First-principles data

At the r2SCAN meta-GGA level, SrMg₂Y (space group P4/mmm) shows a phonon resistivity ρ_ph perpendicular to c at T = 300 K of 38.34 uOhm cm, a phonon resistivity ρ_ph parallel to c at T = 300 K of 78.97 uOhm cm, a λ_ep of 0.468 and an electron mean free path λ (300 K) of 3.913 nm.
According to DFT (PBEsol), Ba₂CuZnGe₂ (space group P-6m2) (cell parameters taken from Ba₂CuZnSn₂) has a phonon resistivity ρ_ph perpendicular to c at T = 300 K of 60.13 uOhm cm, a λ_ep of 0.546 and an electron mean free path λ (300 K) of 4.354 nm.
At the r2SCAN meta-GGA level, Hf₂GeN (space group P6₃/mmc) shows a phonon resistivity ρ_ph perpendicular to c at T = 300 K of 15.50 uOhm cm, a phonon resistivity ρ_ph parallel to c at T = 300 K of 35.96 uOhm cm, a λ_ep of 0.581 and an electron mean free path λ (300 K) of 6.002 nm.
According to r2SCAN meta-GGA, Mg2ZnCu3 (space group R-3m) has a phonon resistivity ρ_ph perpendicular to c at T = 300 K of 5.364 uOhm cm, a phonon resistivity ρ_ph parallel to c at T = 300 K of 4.155 uOhm cm, a λ_ep of 0.254 and an electron mean free path λ (300 K) of 19.29 nm.
According to DFT (PBEsol), Zr₃O (space group P6₃22) has a phonon resistivity ρ_ph perpendicular to c at T = 300 K of 153.4 uOhm cm, a phonon resistivity ρ_ph parallel to c at T = 300 K of 68.10 uOhm cm, a λ_ep of 0.748 and an electron mean free path λ (300 K) of 2.300 nm.
According to r2SCAN meta-GGA, Sc₃PtGa₅ (space group P-62m) has a phonon resistivity ρ_ph perpendicular to c at T = 300 K of 36.65 uOhm cm, a phonon resistivity ρ_ph parallel to c at T = 300 K of 19.02 uOhm cm, a λ_ep of 0.161 and an electron mean free path λ (300 K) of 12.63 nm.
According to DFT (PBEsol), Hf₂ZnCd (space group P4/mmm) (cell parameters taken from Hf₂ZnIn) has a phonon resistivity ρ_ph perpendicular to c at T = 300 K of 21.30 uOhm cm, a phonon resistivity ρ_ph parallel to c at T = 300 K of 48.95 uOhm cm, a λ_ep of 0.638 and an electron mean free path λ (300 K) of 4.291 nm.
According to DFT (PBEsol), Ta₂Se (space group P4/nmm) has a phonon resistivity ρ_ph perpendicular to c at T = 300 K of 93.63 uOhm cm, a phonon resistivity ρ_ph parallel to c at T = 300 K of 145.2 uOhm cm, a λ_ep of 0.980 and an electron mean free path λ (300 K) of 3.306 nm. In the lab, it shows an electron–phonon coupling constant of 0.61 (layered tetragonal, tP6, ceramic, by McMillan's formula, heat capacity with McMillan equation).
At the DFT (PBEsol) level, LaCuGe (space group P-6m2) shows a phonon resistivity ρ_ph perpendicular to c at T = 300 K of 47.92 uOhm cm, a phonon resistivity ρ_ph parallel to c at T = 300 K of 84.94 uOhm cm, a λ_ep of 0.404 and an electron mean free path λ (300 K) of 6.124 nm.
According to DFT (PBEsol), Zr₃C₂ (space group R-3m) has a phonon resistivity ρ_ph perpendicular to c at T = 300 K of 15.35 uOhm cm, a phonon resistivity ρ_ph parallel to c at T = 300 K of 41.38 uOhm cm, a λ_ep of 0.162 and an electron mean free path λ (300 K) of 11.77 nm.
At the r2SCAN meta-GGA level, Ti4ZnInN2 (space group P-6m2) shows a phonon resistivity ρ_ph perpendicular to c at T = 300 K of 65.88 uOhm cm, a phonon resistivity ρ_ph parallel to c at T = 300 K of 137.3 uOhm cm, a λ_ep of 0.751 and an electron mean free path λ (300 K) of 4.010 nm.
At the DFT (PBEsol) level, IrB3 (space group P-6m2) shows a phonon resistivity ρ_ph perpendicular to c at T = 300 K of 26.96 uOhm cm, a phonon resistivity ρ_ph parallel to c at T = 300 K of 8.164 uOhm cm, a λ_ep of 0.823 and an electron mean free path λ (300 K) of 4.772 nm.
According to r2SCAN meta-GGA, LaCaNi₄In₂ (space group P-6m2) has a phonon resistivity ρ_ph perpendicular to c at T = 300 K of 17.31 uOhm cm, a phonon resistivity ρ_ph parallel to c at T = 300 K of 44.23 uOhm cm, a λ_ep of 0.411 and an electron mean free path λ (300 K) of 5.678 nm.
At the r2SCAN meta-GGA level, Ag₄CuSi (space group P4/mmm) shows a phonon resistivity ρ_ph perpendicular to c at T = 300 K of 10.13 uOhm cm, a phonon resistivity ρ_ph parallel to c at T = 300 K of 12.20 uOhm cm, a λ_ep of 0.372 and an electron mean free path λ (300 K) of 11.60 nm.
According to r2SCAN meta-GGA, PtAu (space group P4/mmm) (1 + 1 superlattice) has a phonon resistivity ρ_ph perpendicular to c at T = 300 K of 5.236 uOhm cm, a phonon resistivity ρ_ph parallel to c at T = 300 K of 5.424 uOhm cm, a λ_ep of 0.259 and an electron mean free path λ (300 K) of 18.69 nm. In the lab, Au0.5Pt0.5 (alloy) shows a resistivity of 43.5 μΩ cm (quenched single-phase solid solution, approximate maximum near 50% Au).
According to DFT (PBEsol), Cu₅In (space group R32) has a phonon resistivity ρ_ph perpendicular to c at T = 300 K of 4.547 uOhm cm, a phonon resistivity ρ_ph parallel to c at T = 300 K of 3.850 uOhm cm, a λ_ep of 0.231 and an electron mean free path λ (300 K) of 21.51 nm.
At the DFT (PBEsol) level, Cu₃O (space group P-31m) shows a phonon resistivity ρ_ph perpendicular to c at T = 300 K of 33.13 uOhm cm, a phonon resistivity ρ_ph parallel to c at T = 300 K of 18.29 uOhm cm, a λ_ep of 0.141 and an electron mean free path λ (300 K) of 10.70 nm.
According to r2SCAN meta-GGA, Hf2MoSb (space group P4/mmm) has a phonon resistivity ρ_ph perpendicular to c at T = 300 K of 39.62 uOhm cm, a phonon resistivity ρ_ph parallel to c at T = 300 K of 22.24 uOhm cm, a λ_ep of 0.507 and an electron mean free path λ (300 K) of 4.368 nm.
According to r2SCAN meta-GGA, D022 tantalum trialuminide (remark: doubtful) has a phonon resistivity ρ_ph perpendicular to c at T = 300 K of 24.09 uOhm cm, a phonon resistivity ρ_ph parallel to c at T = 300 K of 25.69 uOhm cm, a λ_ep of 0.124 and an electron mean free path λ (300 K) of 32.61 nm. As measured, TaAl3 (I4/mmm) has a resistivity of 141.9 μΩ cm.
At the DFT (PBEsol) level, rhombohedral perovskite LaCuO₃ shows a phonon resistivity ρ_ph perpendicular to c at T = 300 K of 26.55 uOhm cm, a phonon resistivity ρ_ph parallel to c at T = 300 K of 24.74 uOhm cm, a λ_ep of 0.407 and an electron mean free path λ (300 K) of 7.246 nm.
According to DFT (PBEsol), Sr₂NiCuAs₂ (space group P-6m2) (cell parameters taken from Sr₂NiCuP₂) has a phonon resistivity ρ_ph perpendicular to c at T = 300 K of 11.65 uOhm cm, a λ_ep of 0.191 and an electron mean free path λ (300 K) of 13.07 nm.
At the DFT (PBEsol) level, CaPtP (space group P-6m2) shows a phonon resistivity ρ_ph perpendicular to c at T = 300 K of 16.17 uOhm cm, a phonon resistivity ρ_ph parallel to c at T = 300 K of 109.7 uOhm cm, a λ_ep of 0.566 and an electron mean free path λ (300 K) of 5.794 nm.
At the r2SCAN meta-GGA level, PdGe (space group P4/nmm) shows a phonon resistivity ρ_ph perpendicular to c at T = 300 K of 14.25 uOhm cm, a phonon resistivity ρ_ph parallel to c at T = 300 K of 8.670 uOhm cm, a λ_ep of 0.285 and an electron mean free path λ (300 K) of 14.97 nm. When PdGe (Pnma) is measured, the resistivity is 13 μΩ cm (grown by annealing Pd film on undoped Ge(001)).
According to DFT (PBEsol), TiTa₃N₄ (space group P-6m2) has a phonon resistivity ρ_ph perpendicular to c at T = 300 K of 25.40 uOhm cm, a phonon resistivity ρ_ph parallel to c at T = 300 K of 307.1 uOhm cm, a λ_ep of 0.428 and an electron mean free path λ (300 K) of 5.289 nm.
At the r2SCAN meta-GGA level, Mg4AlSn (space group P4/mmm) shows a phonon resistivity ρ_ph perpendicular to c at T = 300 K of 14.37 uOhm cm, a phonon resistivity ρ_ph parallel to c at T = 300 K of 17.81 uOhm cm, a λ_ep of 0.286 and an electron mean free path λ (300 K) of 13.87 nm.
At the DFT (PBEsol) level, SrPdRuGe₂ (space group I-4m2) (cell parameters taken from SrNiRuGe₂) shows a phonon resistivity ρ_ph perpendicular to c at T = 300 K of 22.09 uOhm cm, a phonon resistivity ρ_ph parallel to c at T = 300 K of 11.61 uOhm cm, a λ_ep of 0.218 and an electron mean free path λ (300 K) of 12.40 nm.
At the r2SCAN meta-GGA level, HfCuSiP (space group P4/nmm) shows a phonon resistivity ρ_ph perpendicular to c at T = 300 K of 11.09 uOhm cm, a phonon resistivity ρ_ph parallel to c at T = 300 K of 38.73 uOhm cm, a λ_ep of 0.167 and an electron mean free path λ (300 K) of 21.39 nm.
At the r2SCAN meta-GGA level, MgTiPdIn (space group P4mm) (cell parameters taken from MgTiCuIn) shows a phonon resistivity ρ_ph perpendicular to c at T = 300 K of 48.28 uOhm cm, a phonon resistivity ρ_ph parallel to c at T = 300 K of 34.76 uOhm cm, a λ_ep of 0.628 and an electron mean free path λ (300 K) of 4.603 nm.
According to r2SCAN meta-GGA, fluorite-type CoSi2 (space group Fm-3m) (+2% biaxial strain in the (111) plane, other dimensions held) has a phonon resistivity ρ_ph perpendicular to c at T = 300 K of 10.49 uOhm cm, a phonon resistivity ρ_ph parallel to c at T = 300 K of 10.40 uOhm cm, a λ_ep of 0.423 and an electron mean free path λ (300 K) of 9.731 nm. Experimentally, unstrained CoSi2 (Fm-3m) has a resistivity of 15 μΩ cm (single crystal, 298 K, high residual resistivity from defects).
At the r2SCAN meta-GGA level, BaSi2 (space group P63/mmc) shows a phonon resistivity ρ_ph perpendicular to c at T = 300 K of 28.43 uOhm cm, a phonon resistivity ρ_ph parallel to c at T = 300 K of 34.38 uOhm cm, a λ_ep of 0.331 and an electron mean free path λ (300 K) of 9.468 nm.
According to DFT (PBEsol), Mg2Si (space group P-62m) has a phonon resistivity ρ_ph perpendicular to c at T = 300 K of 59.79 uOhm cm, a phonon resistivity ρ_ph parallel to c at T = 300 K of 20.39 uOhm cm, a λ_ep of 0.416 and an electron mean free path λ (300 K) of 7.891 nm.
At the r2SCAN meta-GGA level, WVC2 (space group P31m) shows a phonon resistivity ρ_ph perpendicular to c at T = 300 K of 37.71 uOhm cm, a phonon resistivity ρ_ph parallel to c at T = 300 K of 78.28 uOhm cm, a λ_ep of 0.589 and an electron mean free path λ (300 K) of 3.725 nm.